Compound, Space group, experiment, Method, Remark, ΔHf [eV per atom]
cubic perovskite CsCdF3, Pm-3m, -, LDA, -, -2.63
MgPt, Pm-3m, "MgPt (P213): formation enthalpy -157 kJ/mol (give or take 0.022, at 298 K, by solution calorimetry)", PET-OMat-S (machine-learned potential), -, -0.83
PbGe, I-4m2, -, GGA-PBEsol, -, 0.25
ordered Ba0.5Sr0.5HfO3, Fm-3m, -, GGA-PBE, -, -3.43
CaZn2, Imma, formation enthalpy -22.5 kcal/mol (298 K), PBE+D3, -, -0.27
TiVNbN3, P3m1, -, r²SCAN, -, -1.43
GeSb2Se4, R-3m, -, GGA-PBEsol, -, -0.07
TiSnS4, C2/m, -, LDA, -, -1.08
CsCl-type VMn, -, -, r²SCAN, doubtful: it includes the strain energy of another functional's geometry, -0.16
PbSi3C2Ge2, P3m1, -, LDA, doubtful: it includes the strain energy of another functional's geometry, 0.16
Li2MgPb, Fm-3m, -, LDA, doubtful: it includes the strain energy of another functional's geometry, -0.33
HfTiSi2, Pmn21, -, r²SCAN, doubtful: it includes the strain energy of another functional's geometry, -0.81
YSc2N3, Cmcm, -, r²SCAN, -, -1.97
Fe2CoPt, R3m, -, r²SCAN, doubtful: it includes the strain energy of another functional's geometry, -0.06
NbTiCo4, F-43m, -, GGA-PBEsol, -, -0.28
MgAl, Fd-3m, -, PET-OMat-S (machine-learned potential), -, 0.07
HfZr2RuN2, Amm2, -, GGA-PBEsol, -, -1.04
In6AlN5As2, R3m, -, PET-OMat-S (machine-learned potential), -, 0.06
rock-salt vanadium monocarbide, Fm-3m, formation enthalpy -24.1 kcal/mol (cubic face-centered), GGA-PBEsol, -, -0.51
FeCoPtNi, Pmmm, -, LDA, -, -0.10
Ta2NbP3, P-3m1, -, r²SCAN, -, -0.56
Li7Mn4IrO12, C2, -, r²SCAN, -, -2.09
ordered VW0.5Mo0.5S4, P-6m2, -, PBE+D3(BJ), -, -1.00
ordered LiCl0.2Br0.8, I4/mmm, -, SevenNet-l3i5 (machine-learned potential), -, -1.66
wurtzite zinc telluride, P63mc, ZnTe (F-43m): formation enthalpy -30 kcal/mol (298 K), GGA-PBEsol, -, -0.39
ZnSnO3 (zinc tin trioxide), Pnma, -, MACE-MPA-0 (machine-learned potential), -, -1.64
EuRu4P2, P42/mnm, -, PBE+U, -, -0.53
Ni2PbSnO7, Ima2, -, PBE+U, -, -1.23
W4S3Se5, Cm, -, LDA, doubtful: it includes the strain energy of another functional's geometry, -0.75
Gd3Hf2AuBi3, P63/mcm, -, PBE+U, -, -0.52
SrSO3 (strontium sulphite), P21/m, "SrSO3 (phase not stated): formation enthalpy -1177 kJ/mol, or -2.44 eV/atom (298 K)", LDA, -, -2.70
awaruite (FeNi3), -, -, GGA-PBEsol, -, -0.08